Calculated properties

delafossite CuInO₂, [0001] axis strained uniaxially by +0.5% by r2SCAN-L → volume 14 Å³ per atom; vs lab value: unstrained CuInO2 (R-3m): volume 13.60 Å³/atom (diffraction)
Mg3SiO (space group Pm-3m) by HSE06 → volume 15 Å³ per atom